ScAlN<sub>2</sub> (space group R3m)
functional: HSE
calculated energy band gap: 4.18 eV

ScInN<sub>2</sub>, (010) slab, about 8 Å thick ({110} on the underlying cubic axes), with Al for the outermost Sc
functional: HSE
calculated energy band gap: 0.00 eV

PdNiGeSi(010) surface (space group Pmc2<sub>1</sub>), 17.7 Å film
functional: DFT-LDA
calculated energy band gap: 0.00 eV

FeAlF<sub>5</sub> (space group Immm)
functional: GGA-PBEsol
calculated energy band gap: 0.38 eV

W2S3Se (space group Pm)
functional: DFT-LDA
calculated energy band gap: 0.85 eV

Zn<sub>2</sub>SSe (space group Pmc2<sub>1</sub>)
functional: HSE06@PBE
calculated energy band gap: 2.58 eV

beta-Ge<sub>3</sub>N<sub>4</sub>(0001) surface (space group P6<sub>3</sub>/m), 7.8 Å film
functional: HSE06@PBE
calculated energy band gap: 1.77 eV

rhombohedral Bi<sub>2</sub>Se<sub>3</sub> (space group R-3m)
functional: PBE+D3(BJ)
calculated energy band gap: 0.16 eV
expt.: band gap 0.3 eV (quintuple-layer structure, ARPES)

BaSrAl7Ga (space group Cm)
functional: GGA-PBE
calculated energy band gap: 0.00 eV

alpha-quartz SiO2 (space group P3221), (0001) surface, 9.1 Å film
functional: DFT-LDA
calculated energy band gap: 3.54 eV
expt.: bulk SiO2 (hexagonal, P3121): band gap 8.9 eV (direct)

BiSbSeTe<sub>2</sub> (space group P2/m), ultrathin sheet, 1 layer
functional: HSE
calculated energy band gap: 1.11 eV

zinc blende SiGe
functional: DFT-LDA
calculated energy band gap: 0.56 eV
expt.: Si0.5Ge0.5 (alloy, amorphous): optical gap 1.43 eV (film, hydrogenated a-Si,Ge:H, about 50 at.% Ge, magnetron sputtered, Tauc plot)

K<sub>4</sub>ZnAs<sub>2</sub> (space group R-3m)
functional: PBE0@PBE
calculated energy band gap: 2.00 eV

SiC (space group P-6m2), ultrathin sheet, 4 layers
functional: DFT-LDA
calculated energy band gap: 1.71 eV
expt.: bulk SiC (3C): band gap 2.3 eV (indirect; same value listed for 0 K and room temperature)

Ge<sub>2</sub>Sc<sub>2</sub>Se<sub>5</sub> (space group P-3m1)
functional: GLLB-SC
calculated energy band gap: 1.32 eV

rhombohedral In<sub>2</sub>O<sub>3</sub>
functional: HSE
calculated energy band gap: 2.91 eV
expt.: optical gap 3.7 eV (corundum (α))